Simulation summary

When CoMn (No. 63) is calculated with revTPSS, the DOS near E_F (about ±0.4 eV) is 1.209 states/eV per atom. We ran r2SCAN on Ti2Pt2CuPdAu2 (P-4m2) (1 + 1 superlattice) and found that its DOS near E_F (about ±0.4 eV) is 0.553 states/eV per atom. We ran v2-sregTM on InRuSn (No. 127) (superlattice period 1 + 1) and found that its DOS near E_F (about ±0.4 eV) is 0.565 states/eV per atom. We ran r2SCAN on CoFeMn2 (No. 38) (superlattice period 1 + 1) and found that its volume is 10 Å³/atom. We ran BEEF-vdW on an ultrathin sheet of neptunyl difluoride (parallel bilayer, O-on-O stacking) and found that its max. atomic spin moment m_s is 1.108 Bohr magnetons and its interlayer binding energy E_b of the two sheets is 0.061 J/m². When IrMgZn (No. 38) is calculated with PET-OMat-S (machine-learned potential), the formation energy is -0.3 eV/atom. We ran rev-vdW-DF2 on SSeTa (No. 160) (superlattice period 1 + 1) and found that its volume is 21 Å³/atom. When NNb2Zr (No. 129) is calculated with r2SCAN, the formation energy is -0.9 eV/atom. When HfS2Se2V (No. 156) (superlattice period 4 + 4) is calculated with rVV10, the magnetization M is 0.2 Bohr magnetons per atom. We ran HSE12s on SnZr (No. 63) and found that its DOS near E_F (about ±0.4 eV) is 0.395 states/eV per atom. When Au2Cs2SeTe (No. 12) (superlattice period 2 + 2) is calculated with HSE06, the mass density is 5.756 g cm⁻³, the mean nearest-neighbour (NN) spacing is 2.890 Å, the a is 8.845 Å, the length of lattice vector b is 7.552 Å, the unit-cell edge length c is 14.96 Å and the cell angle beta (conventional cell) is 90.18 °. When an ultrathin sheet of Ag2BrI (double layer, interlayer rotation 180°, I at the Ag top site) is calculated with SCAN (remark: doubtful), the ionization energy is 6.3 eV. When Hf2Ir3 (No. 139) is calculated with rSCAN, the DOS near E_F (about ±0.4 eV) is 0.712 states/eV per atom. When galena (lead monosulfide) (No. 225) is calculated with r2SCAN, the volume is 27 Å³/atom. Measurements on it find a volume of 26.15 Å³/atom (diffraction). We ran r2SCAN+D3(BJ) on HfS8Sn2Zr (No. 11) (superlattice period 2 + 2) and found that its mass density is 4.606 g cm⁻³, its mean nearest-neighbour (NN) spacing is 2.548 Å, its a is 6.383 Å, its length of lattice vector b is 3.644 Å, its unit-cell edge length c is 23.67 Å and its cell angle beta (conventional cell) is 91.12 °. When CeCuOS (No. 129) is calculated with MACE-MPA-0 (machine-learned potential), the volume is 16 Å³/atom. When CeCuOS (P4/nmm) is measured, the volume is 16.06 Å³/atom (diffraction). We ran BEEF-vdW on AlC2InV4 (No. 164) (superlattice period 2 + 2) and found that its formation energy is -0.4 eV/atom. We ran PET-OMat-S (machine-learned potential) on AlAuS2 (No. 156) and found that its ω_max(Γ) of the simulation cell is 434.4 cm⁻¹. We ran BEEF-vdW on AlB2-type chromium diboride (No. 191) and found that its magnetization M is 0.4 Bohr magnetons per atom. When an ultrathin sheet of PbSeTeZn is calculated with HISS, the calculated min. direct gap is 2.145 eV. We ran PBEsol on CoIr2Ni (No. 119) and found that its volume is 12 Å³/atom. When VZnAlGa (I-4m2) (3 + 3 superlattice) is calculated with r2SCAN, the formation energy is -0.2 eV/atom. When Ge2HfSe8Zr (No. 82) is calculated with r2SCAN, the volume is 23 Å³/atom. We ran MACE-MPA-0+D3(BJ) (machine-learned potential) on an ultrathin sheet of germanium monophosphide (double layer, interlayer rotation 180°, P at the Ge top site) and found that its interlayer binding energy E_b of the two sheets is 0.483 J/m².